Calculated properties

Calculations on Ti3Fe2Pd [P4/mmm] with r2SCAN yield a near-Fermi-level density of states (DOS, window half-width ≈ 0.4 eV) of 0.606 states/eV per atom. With r2SCAN, we obtain for AuSnSb [P213] (remark: doubtful) a near-Fermi-level density of states (DOS, window half-width ≈ 0.4 eV) of 0.378 states/eV per atom. With PBEsol, we obtain for the yttrium ruthenium oxide YRuO3 [Pnma] (under biaxial strain of +2.4% in the (010) plane, other dimensions fixed) a near-Fermi-level density of states (DOS, window half-width ≈ 0.4 eV) of 0.580 states/eV per atom, a spin polarization near EF of -34.20 %, a largest single-site spin moment (m_max) of 0.609 Bohr magnetons, an E_strain of 19.89 meV atom⁻¹ and an average in-plane stress (σxx + σyy)/2 (tensile > 0) of 11.25 GPa. As measured, unstrained YRuO3 (Pnma) has an ordered moment of 0.33 μB (for Ru, 1.7 K, neutron powder diffraction). Calculations on the potassium rubidium fluoride K3RbF8 [Immm] with r2SCAN (remark: doubtful: the average over energy may be far from the value at the Fermi level itself, and can even change the other way) yield a near-Fermi-level density of states (DOS, window half-width ≈ 0.4 eV) of 0.885 states/eV per atom. With LDA, we obtain for Sc6NiRu2Ir3 intermetallic [C2/m] a near-Fermi-level density of states (DOS, window half-width ≈ 0.4 eV) of 0.367 states/eV per atom. With HSE06, we obtain for Pt2CuAg5 [I4/mmm] a near-Fermi-level density of states (DOS, window half-width ≈ 0.4 eV) of 0.223 states/eV per atom, a largest normal-mode wavenumber at the simulation cell's Brillouin-zone center of 194.6 1/cm and an energy of mixing ΔE_mix (reference states: PtCu3 and PtAg3, both in space group Pm-3m) of 36.02 meV atom⁻¹. Calculations on the zirconium tin germanide Zr8Sn3Ge [P422] with PBEsol yield a near-Fermi-level density of states (DOS, window half-width ≈ 0.4 eV) of 0.602 states/eV per atom, a GH of 72.46 GPa, a Hill-averaged Young's modulus of 179.5 GPa, an elastic stiffness c11 of 186.2 GPa, an elastic stiffness c12 of 72.83 GPa and an elastic stiffness c13 of 74.61 GPa. With rVV10, we obtain for Ti2SSeTe2 [P3m1] (in the Hf2SSeTe2 lattice) a near-Fermi-level density of states (DOS, window half-width ≈ 0.4 eV) of 0.738 states/eV per atom.